DFT results

Calculations on Ta2W2MoN5 (P3m1) (+2.4% biaxial strain in the (0001) plane, other dimensions held) with PBEsol yield a mean distance to the closest neighbouring atom of 2.208 angstrom, a minimum first-shell coordination distance d_min of W of 2.177 angstrom and a longest W bond length in the first coordination shell of 2.234 angstrom. With WC, we obtain for HfTa2C3 (I4/mmm, tetragonal) (under uniaxial strain of -0.8% in the [100] direction) a calculated band gap of 0.00 eV. Calculations on cubic LAO (+2.25% shear deformation between [001] and [110]) with PBE (remark: without LO-TO splitting) yield a highest optical phonon frequency at Γ of 647 cm^-1. With PBEsol, we obtain for CdZnSSe (P3m1) (+1.5% biaxial strain in the (0001) plane, other dimensions held) a calculated band gap of 0.71 eV. Experiment gives Cd0.5Zn0.5S0.5Se0.5 (wurtzite, P63mc) a band gap of 2.43 eV (film, 300 K, optical transmission). Calculations on InGaO3 (Cm) (-3% biaxial strain in the (100) plane) with PBE yield an E_strain of 12.21 meV/atom and an average in-plane stress (σ_xx + σ_yy)/2 (tensile > 0) of -5.059 GPa. Calculations on anatase-type ZrO2 (I41/amd) with SevenNet-0 (machine-learned potential) yield a volume per atom of 14.9 Å^3/atom. Experimentally, ZrO2 (P21/c) has a volume of 11.73 Å³/atom (298 K, diffraction). Calculations on B1 tantalum monocarbide with PBEsol yield a bulk modulus B_0 of 346 GPa. When TaC (Fm-3m) is measured, the bulk modulus is 283 GPa (rock salt, single crystal, from measured single-crystal elastic constants). Calculations on BaSrHf2S6 (P-6m2, hexagonal) with PBE yield a crystallographic density D_x of 5.127 g/cc, a mean distance to the closest neighbouring atom of 2.717 angstrom, a lattice parameter a of 6.841 angstrom, a lattice constant c of 6.186 angstrom and a mean bond length between the Hf site and its 6 nearest neighbours of 2.542 angstrom. With PBE0, we obtain for ZnTlScO4 (R3m) a calculated minimum direct band gap of 2.949 eV. With PBE, we obtain for CoBiTe (P2/m, monoclinic) (under uniaxial strain of +2.4% in the [100] direction) a DOS within ~0.2 eV of E_F of 0.579 states/eV per atom, an E_strain of 3.379 meV/atom and a uniaxial stress (tension positive) of 1.935 GPa. With PBE+rVV10L, we obtain for Sr2HfTiO6 (Amm2, orthorhombic) (remark: doubtful: it includes the strain energy of another functional's geometry) an E_form of -3.34 eV atom⁻¹. Calculations on WMoO4 (P-6m2, hexagonal) (-1% (0001) biaxial strain) with HSEsol yield a calculated band gap of 1.33 eV. Calculations on Nd2Co12As3P4 (P-6, hexagonal) with PBE yield a volume per atom of 13.0 Å^3/atom. Calculations on Sn2S3Se (Pm, monoclinic) (+2% (100) biaxial strain) with PBE+D3(BJ) yield a lattice parameter a of 5.730 angstrom, a cell parameter along the b axis of 3.783 angstrom, a lattice constant c of 6.543 angstrom, a crystallographic density D_x of 4.830 g/cc, a mean distance to the closest neighbouring atom of 2.624 angstrom and a minimum first-shell coordination distance d_min of Se of 2.712 angstrom. Calculations on a sheet of HfZrS2Se2 with HSE03 yield an ionization potential (IP) of 6.22 eV. Calculations on beta′-ZnAg (Pm-3m, cubic) with MACE-MPA-0 (machine-learned potential) (remark: without LO-TO splitting) yield a highest optical phonon frequency at Γ of 141 cm^-1.